Y3Sc3In2N8 [P2/m] by PBEsol -> a 5.711 Å, length of lattice vector b 3.312 Å, unit cell dimension c 10.89 Å, ρ_calc 6.063 g/cm3, average nearest-neighbor distance ⟨d_NN⟩ 2.309 Å, interaxial angle β in the conventional cell 98.89 degrees
C3Ge5Si4Sn4 [P1], As_Ge (site 1 of 5), 1 out of 10 by PBEsol -> a 3.796 Å, length of lattice vector b 8.552 Å, unit cell dimension c 10.10 Å, ⟨d⟩ from the doped site to its 4 NNs 2.538 Å, relative change in volume per atom 0.100 %
2H-SiC [P63mc] by r2SCAN -> a 3.075 Å, unit cell dimension c 5.048 Å [measured: a = 3.081, c = 5.039 Å (α, wurtzite)]
BaSi2 [R-3m], La substituting for Ba, 1 in 8 by r2SCAN -> a 4.020 Å, unit cell dimension c 33.38 Å, ⟨d⟩ from the doped site to its 16 NNs 3.640 Å, relative change in volume per atom -1.843 %
Ag4Al3 [R3] by r2SCAN -> a 7.594 Å, unit cell dimension c 6.895 Å
Sb3SrZn3 [R-3], Pb_Sb, 1 out of 12 by r2SCAN -> a 7.536 Å, unit cell dimension c 24.13 Å, ⟨d⟩ from the doped site to its 4 NNs 2.854 Å, relative change in volume per atom 0.207 %
CaMgYZn [F-43m], Al_Zn, 1 out of 8 by r2SCAN -> a 7.459 Å, ⟨d⟩ from the doped site to its 8 NNs 3.263 Å, relative change in volume per atom 0.124 %
CdI2-type Te2V, Sb_V, 1 out of 9 by r2SCAN+D3(BJ) -> a 3.804 Å, unit cell dimension c 6.318 Å, ⟨d⟩ from the doped site to its 6 NNs 2.910 Å, relative change in volume per atom 2.994 %
Ge3Ru2 [P-4c2], Tc_Ru (site 1 of 3), 1 out of 16 by r2SCAN -> a 5.746 Å, unit cell dimension c 9.268 Å, ⟨d⟩ from the doped site to its 6 NNs 2.486 Å, relative change in volume per atom 0.251 %
H2O13Ti6 [C2/m] by r2SCAN -> a 14.73 Å, length of lattice vector b 3.731 Å, unit cell dimension c 9.312 Å [measured: a = 14.67, b = 3.745, c = 9.259 Å (295 K, neutron powder diffraction, on the paper's own axes)]
AlCu [P21/m] by r2SCAN -> a 2.808 Å, length of lattice vector b 4.006 Å, unit cell dimension c 4.894 Å, ρ_calc 5.655 g/cm3, average nearest-neighbor distance ⟨d_NN⟩ 2.478 Å, interaxial angle β in the conventional cell 105.0 degrees [measured: AlCu (η, C2/m): density 5.31 g/cm³]
AsS2Sb2, atomically thin sheet by r2SCAN -> a 3.927 Å, length of lattice vector b 23.58 Å, vertical distance between the top and bottom atoms 2.776 Å
Cu2OTi4 [Fd-3m], Sn_Ti (16-fold site), 1 out of 16 by PBEsol -> a 11.38 Å, ⟨d⟩ from the doped site to its 2 NNs 2.519 Å, relative change in volume per atom 2.028 %
CN5Nb4V2 [P3m1], S_N (site 4 of 5), 1 out of 20 by r2SCAN -> a 2.951 Å, unit cell dimension c 16.35 Å, ⟨d⟩ from the doped site to its 7 NNs 2.354 Å, relative change in volume per atom 2.107 %
LaNRu2Si2 [I4/mmm], Ge_Si, 25% Ge doping by r2SCAN -> a 4.109 Å, unit cell dimension c 11.63 Å, ⟨d_NN⟩ at the dopant site 1.853 Å, relative change in volume per atom 2.098 %
S4TeZr [P2/m] by HSE06+D3 -> a 5.970 Å, length of lattice vector b 3.707 Å, unit cell dimension c 6.528 Å, ρ_calc 3.989 g/cm3, average nearest-neighbor distance ⟨d_NN⟩ 2.575 Å, interaxial angle β in the conventional cell 90.48 degrees
IrPdRh [P-3m1] by r2SCAN -> a 2.719 Å, unit cell dimension c 13.36 Å, ρ_calc 15.59 g/cm3, average nearest-neighbor distance ⟨d_NN⟩ 2.691 Å, shortest interatomic contact 2.677 Å
Al3La9O2 [P-3m1], N_O, 1 out of 4 by r2SCAN -> a 7.152 Å, unit cell dimension c 8.771 Å, ⟨d⟩ from the doped site to its 6 NNs 2.503 Å, relative change in volume per atom 0.453 %
CsH2I [Pmmn] by r2SCAN -> a 5.499 Å, length of lattice vector b 5.688 Å, unit cell dimension c 8.088 Å, ρ_calc 3.437 g/cm3, average nearest-neighbor distance ⟨d_NN⟩ 1.979 Å, shortest interatomic contact 0.746 Å
MnNb2S6, atomically thin sheet by PBEsol -> a 3.238 Å, length of lattice vector b 17.57 Å, vertical distance between the top and bottom atoms 3.612 Å
BaCuIrNi [R3m] by r2SCAN -> a 4.237 Å, unit cell dimension c 16.20 Å
half-Heusler TiRhSb [F-43m] by r2SCAN -> a 6.105 Å [measured: a = 6.088 Å (MgAgAs type)]
Br5Sn2Tl [Fmmm] by r2SCAN -> a 11.91 Å, length of lattice vector b 11.91 Å, unit cell dimension c 14.61 Å
InNi3 [Pm-3m] by PBEsol -> a 3.683 Å [measured: a = 3.75 Å (powder)]
BaC2 [C2/c] by r2SCAN -> a 7.572 Å, length of lattice vector b 4.774 Å, unit cell dimension c 8.196 Å
Co8NbTa2Ti [Cm], Hf_Ta (next to 12 Co, 3 Ta and 1 Ti), 1 out of 6 by r2SCAN -> a 8.271 Å, length of lattice vector b 4.776 Å, unit cell dimension c 8.257 Å, ⟨d⟩ from the doped site to its 16 NNs 2.852 Å, relative change in volume per atom 0.424 %
trirutile-type NiO6Ta2, Ge_Ni, 1 out of 4 by r2SCAN -> a 4.746 Å, unit cell dimension c 9.200 Å, ⟨d⟩ from the doped site to its 6 NNs 2.183 Å, relative change in volume per atom 2.068 %
Cu4PdTa [F-43m], W_Ta, 1 out of 4 by r2SCAN -> a 6.732 Å, ⟨d⟩ from the doped site to its 16 NNs 2.813 Å, relative change in volume per atom -0.612 %
gamma-PdCl2 [P21/c] by rVV10 -> a 5.440 Å, length of lattice vector b 3.973 Å, unit cell dimension c 6.553 Å, ρ_calc 4.359 g/cm3, average nearest-neighbor distance ⟨d_NN⟩ 2.350 Å, interaxial angle β in the conventional cell 107.4 degrees [measured: PdCl2 (orthorhombic, Pnnm): density 4 g/cm³ (291 K)]
Y3Sc2InN6 [P2/m], S substituting for N (next to 2 Sc and 4 Y), 1 in 12 by r2SCAN -> a 4.842 Å, length of lattice vector b 4.735 Å, unit cell dimension c 7.728 Å, ⟨d⟩ from the doped site to its 6 NNs 2.556 Å, relative change in volume per atom 5.116 %
In5Ga3P5Sb3 [P1], Cd substituting for Ga (site 2 of 3), 1 in 6 by r2SCAN -> a 4.162 Å, length of lattice vector b 7.415 Å, unit cell dimension c 14.65 Å, ⟨d⟩ from the doped site to its 4 NNs 2.670 Å, relative change in volume per atom 0.898 %
AlAsIn5N5 [P3m1] by r2SCAN -> a 3.562 Å, unit cell dimension c 17.88 Å